Calculated properties

| compound | symmetry | case | functional | result | measured |
|---|---|---|---|---|---|
| cuprous chromite | C2/m | - | PBEsol | unit-cell edge length a 4.922 Å; unit-cell edge length b 2.955 Å; c-axis lattice parameter 5.960 Å | - |
| ZrSnGeSiO8 | Pm | N substituting for O (next to 2 Ge and 1 Sn), 6.25% N | r2SCAN | unit-cell edge length a 4.545 Å; unit-cell edge length b 3.031 Å; c-axis lattice parameter 9.247 Å; mean dopant-site bond length (CN = 3) 2.000 Å; ΔV/V (per-atom volumes) 1.026 % | - |
| ordered Cd0.2Zn0.8Se | Cm | Se-site P (site 5 of 5), sublattice concentration 1/15 | r2SCAN | unit-cell edge length a 6.997 Å; unit-cell edge length b 4.042 Å; c-axis lattice parameter 16.89 Å; mean dopant-site bond length (CN = 4) 2.434 Å; ΔV/V (per-atom volumes) -0.990 % | - |
| wurtzite indium nitride | - | - | PBE | unit-cell edge length a 3.573 Å; c-axis lattice parameter 5.777 Å; volumetric mass density 6.699 g cm⁻³; mean nearest-neighbour (NN) spacing 2.179 Å; shortest interatomic distance d_min 2.179 Å | a = 3.538, c = 5.704 Å (wurtzite, 295 K, synchrotron powder XRD), density 6.78 g/cm³ (wurtzite) |